Simulation summary

Calculations on Fe3Ni4 [C2/m] (-2% biaxial strain in the (100) plane) with WC yield a density of electronic states g(E) within roughly 0.2 eV on either side of the Fermi level of 0.953 states/eV per atom, a spin polarisation near the Fermi level of -66.20 % and a largest single-site spin moment (m_max) of 2.690 Bohr magnetons.
Calculations on CoPdTi2Si4 [Pm] with PBE yield a density of electronic states g(E) within roughly 0.2 eV on either side of the Fermi level of 0.370 states/eV per atom.
Calculations on TaNO [C2/m] (biaxially strained by -1.6% in the (001) plane) with PBEsol yield a volume per atom of 13.1 Å³ per atom. In the lab, unstrained TaNO (C2/m) shows a volume of 13.51 Å³/atom (diffraction).
With PBEsol, we obtain for TaMoC2 [P-3m1] a Debye temperature ΘD from the average sound velocity of 628.0 K.